{"compound": "tetragonal NiCuAl₂", "space_group": "P4/mmm", "method": "DFT-LDA", "density of states within about 0.2 eV of the Fermi level [states/eV per atom]": 0.226, "mean Fermi velocity [10⁵ m/s]": 9.189}
{"compound": "rhombohedral AgInSeTe", "space_group": "R3m", "method": "TM", "density of states within about 0.2 eV of the Fermi level [states/eV per atom]": 0.254}
{"compound": "trigonal SnV₂S₅Te", "space_group": "P3m1", "system": "+0.5% biaxial strain in the (0001) plane", "method": "r2SCAN+D3(BJ)", "density of states within about 0.2 eV of the Fermi level [states/eV per atom]": 0.136, "spin polarisation near the Fermi level [%]": 84.11, "largest spin moment on one atom [μB]": 1.278, "energy relative to the unstrained cell [meV/atom]": 0.614, "mean in-plane stress, positive in tension [GPa]": 0.966}
{"compound": "CrNi2Al", "space_group": "Fm-3m", "method": "HSE06 hybrid DFT", "density of states within about 0.2 eV of the Fermi level [states/eV per atom]": 0.191, "spin polarisation near the Fermi level [%]": 82.46, "largest spin moment on one atom [μB]": 3.454}
{"compound": "Heusler MnCo₂Si", "space_group": "Fm-3m", "system": "+2.4% biaxial strain in the (001) plane, other dimensions held", "experimental value": "unstrained MnCo2Si (Heusler, Fm-3m): ordered moment 3.57 μB (for Mn)", "method": "TM", "density of states within about 0.2 eV of the Fermi level [states/eV per atom]": 0.329, "mean Fermi velocity [10⁵ m/s]": 4.829, "spin polarisation near the Fermi level [%]": 99.90, "largest spin moment on one atom [μB]": 3.020, "energy relative to the unstrained cell [meV/atom]": 19.96, "mean in-plane stress, positive in tension [GPa]": 11.88}
{"compound": "Ca3MgZn2N2Sb2", "space_group": "Pm", "system": "on the lattice of Ca3MgZn2N2As2", "method": "r2SCAN+D4", "density of states within about 0.2 eV of the Fermi level [states/eV per atom]": 0.075}
{"compound": "hexagonal LaCuGe", "space_group": "P-6m2", "system": "-0.75% biaxial strain in the (0001) plane", "method": "SCAN", "density of states within about 0.2 eV of the Fermi level [states/eV per atom]": 0.675, "mean Fermi velocity [10⁵ m/s]": 2.497, "energy relative to the unstrained cell [meV/atom]": 2.522, "mean in-plane stress, positive in tension [GPa]": -1.651}
{"compound": "orthorhombic LaIrSi₂", "space_group": "Cmcm", "method": "HSE06 hybrid DFT", "density of states within about 0.2 eV of the Fermi level [states/eV per atom]": 0.399}
{"compound": "tetragonal Fe₅Co₂Sn", "space_group": "I4/mmm", "method": "DFT (PBEsol)", "density of states within about 0.2 eV of the Fermi level [states/eV per atom]": 0.806, "spin polarisation near the Fermi level [%]": -47.13, "shear modulus (Hill average) [GPa]": 60.90, "Young's modulus (Hill average) [GPa]": 164.4, "elastic constant C11 [GPa]": 266.4, "elastic constant C12 [GPa]": 106.3}
{"compound": "cubic potassium trichloronickelate(II)", "space_group": "Pm-3m", "method": "HSE06 hybrid DFT", "remark": "not the ground state; doubtful", "density of states within about 0.2 eV of the Fermi level [states/eV per atom]": 0.265}
{"compound": "Ag2In2GaSn3", "space_group": "C222", "system": "+2% biaxial strain in the (100) plane, other dimensions held", "method": "HSE06 hybrid DFT", "remark": "doubtful: it relaxed to a cell whose proportions differ from the given one's by over 8%", "density of states within about 0.2 eV of the Fermi level [states/eV per atom]": 0.346, "energy relative to the unstrained cell [meV/atom]": 6.227, "mean in-plane stress, positive in tension [GPa]": 2.086}
{"compound": "cubic Ni₂AuSn", "space_group": "F-43m", "system": "on the lattice of Ni2CuSn", "method": "LDA (VWN)", "density of states within about 0.2 eV of the Fermi level [states/eV per atom]": 0.494, "mean Fermi velocity [10⁵ m/s]": 6.987, "largest spin moment on one atom [μB]": 0.000}
{"compound": "orthorhombic ZrFe₅B₂", "space_group": "Immm", "system": "no spin", "method": "DFT-LDA", "density of states within about 0.2 eV of the Fermi level [states/eV per atom]": 1.513, "energy relative to the ferromagnetic start [meV per Fe atom]": 76.21}
{"compound": "NdCuGa3", "space_group": "I4mm", "experimental value": "ordered moment 2.33 μB (single crystal, for Nd, 0.3 K, single-crystal neutron diffraction)", "method": "HSE12", "density of states within about 0.2 eV of the Fermi level [states/eV per atom]": 0.221, "spin polarisation near the Fermi level [%]": -3.39, "largest spin moment on one atom [μB]": 3.050}
{"compound": "trigonal NiAuAgIn₂", "space_group": "P3m1", "system": "-3% uniaxial strain along [11-20]", "method": "HSE06 hybrid DFT", "density of states within about 0.2 eV of the Fermi level [states/eV per atom]": 0.340}
{"compound": "VPd3", "space_group": "Pm-3m", "system": "-1% biaxial strain in the (001) plane", "method": "PBEsol+SOC", "density of states within about 0.2 eV of the Fermi level [states/eV per atom]": 1.193, "largest spin moment on one atom [μB]": 1.337, "largest orbital moment on one atom, in size [μB]": 0.025}
{"compound": "rhombohedral In₂NP", "space_group": "R3m", "system": "at 8 GPa", "method": "r2SCAN+D4", "density of states within about 0.2 eV of the Fermi level [states/eV per atom]": 0.093}
{"compound": "rhombohedral PtNi₃Cu₃Al", "space_group": "R3m", "method": "mBEEF", "density of states within about 0.2 eV of the Fermi level [states/eV per atom]": 0.547}
{"compound": "tetragonal MnCu₅P", "space_group": "P4/mmm", "method": "DFT (PBEsol)", "density of states within about 0.2 eV of the Fermi level [states/eV per atom]": 0.487, "spin polarisation near the Fermi level [%]": -22.98, "largest spin moment on one atom [μB]": 3.755, "magnetocrystalline anisotropy (positive for an easy axis) [meV/atom]": -0.014, "magnetocrystalline anisotropy per volume (positive for an easy axis) [MJ/m³]": -0.172, "orbital moment of the most magnetic element [μB]": 0.007}
{"compound": "tetragonal Ti₂ReIr₂CoAl₂", "space_group": "P-4m2", "method": "DFT (PBEsol)", "density of states within about 0.2 eV of the Fermi level [states/eV per atom]": 0.300, "spin polarisation near the Fermi level [%]": 18.82, "shear modulus (Hill average) [GPa]": 119.5, "Young's modulus (Hill average) [GPa]": 306.6, "elastic constant C11 [GPa]": 406.2, "elastic constant C12 [GPa]": 130.6}
{"compound": "rhombohedral PdPbI₆", "space_group": "R-3m", "system": "+1.5% biaxial strain in the (0001) plane, other dimensions held", "method": "DFT (PBEsol)", "remark": "doubtful: the average over energy may be far from the value at the Fermi level itself, and can even change the other way", "density of states within about 0.2 eV of the Fermi level [states/eV per atom]": 0.476}
{"compound": "Ag2CuPbSe4", "space_group": "I-4", "method": "optB88-vdW", "density of states within about 0.2 eV of the Fermi level [states/eV per atom]": 0.570}
{"compound": "hexagonal CuCo₇", "space_group": "P-6m2", "method": "HISS", "density of states within about 0.2 eV of the Fermi level [states/eV per atom]": 0.277, "spin polarisation near the Fermi level [%]": -28.05, "largest spin moment on one atom [μB]": 2.142}
{"compound": "tetragonal TiCo₂Sn", "space_group": "P4/mmm", "system": "+0.5% biaxial strain in the (001) plane", "experimental value": "unstrained TiCo2Sn (Fm-3m): ordered moment 1.03 μB (for Co, Moment per Co)", "method": "mBEEF", "density of states within about 0.2 eV of the Fermi level [states/eV per atom]": 0.230, "mean Fermi velocity [10⁵ m/s]": 5.143, "spin polarisation near the Fermi level [%]": 53.55, "largest spin moment on one atom [μB]": 1.304}
{"compound": "LaAgGa", "space_group": "P63/mmc", "method": "r2SCAN+D3(BJ)", "density of states within about 0.2 eV of the Fermi level [states/eV per atom]": 0.831}
{"compound": "Ti2Mo5Co", "space_group": "Pmmm", "system": "+1% uniaxial strain along [100]", "method": "HSE06 hybrid DFT", "density of states within about 0.2 eV of the Fermi level [states/eV per atom]": 0.543, "spin polarisation near the Fermi level [%]": 20.08, "largest spin moment on one atom [μB]": 1.804}
{"compound": "USb", "space_group": "Pm-3m", "method": "DFT (PBEsol)", "density of states within about 0.2 eV of the Fermi level [states/eV per atom]": 2.448, "mean Fermi velocity [10⁵ m/s]": 1.220, "spin polarisation near the Fermi level [%]": 82.26, "shear modulus (Hill average) [GPa]": 30.59, "Young's modulus (Hill average) [GPa]": 82.78, "elastic constant C11 [GPa]": 130.4}
{"compound": "orthorhombic Sc₂AuS", "space_group": "Cmcm", "method": "DFT (PBEsol)", "density of states within about 0.2 eV of the Fermi level [states/eV per atom]": 0.544}
{"compound": "Ti3Sb", "space_group": "Cmcm", "method": "WC", "density of states within about 0.2 eV of the Fermi level [states/eV per atom]": 1.156}
{"compound": "Al4Ni3Ag", "space_group": "P-4m2", "system": "+1.6% uniaxial strain along [001], other dimensions held", "method": "r2SCAN meta-GGA", "density of states within about 0.2 eV of the Fermi level [states/eV per atom]": 0.321, "energy relative to the unstrained cell [meV/atom]": 2.105, "uniaxial stress, positive in tension [GPa]": 3.256}
{"compound": "cubic WPt₇", "space_group": "Fm-3m", "method": "LAK", "remark": "doubtful", "density of states within about 0.2 eV of the Fermi level [states/eV per atom]": 1.248}
{"compound": "TaPd3Rh5", "space_group": "Imm2", "method": "r2SCAN+rVV10", "density of states within about 0.2 eV of the Fermi level [states/eV per atom]": 1.006}